{"formula": "YCI", "case": "2D form, +4.5% uniaxial strain in its plane, at right angles to a shortest lattice vector", "xc": "r²SCAN", "average DOS within approximately ±0.2 eV of the Fermi level [states/eV per atom]": 0.320}
{"formula": "hexagonal ordered W₀.₂₅Mo₀.₇₅C", "sg": "P6₃/mmc, no. 194", "case": "+1.2% biaxial strain in the (0001) plane", "xc": "PET-OMAD-S (machine-learned potential)", "strain energy [meV/atom]": 5.848, "average in-plane stress (tensile positive) [GPa]": 7.447}
{"formula": "high-temperature V3O5", "sg": "C2/c", "case": "-2% biaxial strain in the (001) plane", "xc": "CHGNet 0.3.0 (machine-learned potential)", "strain energy [meV/atom]": 3.523, "average in-plane stress (tensile positive) [GPa]": -2.483}
{"formula": "SrCuGaP2", "sg": "I-4m2", "xc": "rev-vdW-DF2", "calculated band gap E_g [eV]": 0.00}
{"formula": "orthorhombic ordered In₀.₅Al₀.₅P₀.₅Sb₀.₅", "sg": "Pmm2, no. 25", "case": "+2.25% uniaxial strain along [100], other dimensions held", "xc": "GGA-PBEsol", "strain energy [meV/atom]": 4.380, "uniaxial tensile stress (negative in compression) [GPa]": 2.287}
{"formula": "CuAu-ordered In₀.₅Ga₀.₅Sb", "sg": "P4̄m2, no. 115", "case": "+0.5% biaxial strain in the (001) plane", "xc": "CHGNet 0.3.0 (machine-learned potential)", "remark": "without LO-TO splitting", "top zone-centre optical mode [cm^-1]": 129}
{"formula": "monoclinic ordered Ge₀.₃₇₅Si₀.₆₂₅", "sg": "Cm, no. 8", "case": "+3% uniaxial strain along [100]", "xc": "GGA-PBE", "electron effective mass [m0]": 0.26}
{"formula": "orthorhombic K₂MnS₂", "sg": "Ibam, no. 72", "case": "-1.6% uniaxial strain along [100]", "xc": "GGA-PBEsol", "average volume per atom [Å³/atom]": 26.1, "experiment": "unstrained K2MnS2 (Ibam): volume = 27.06 Å³/atom (diffraction)"}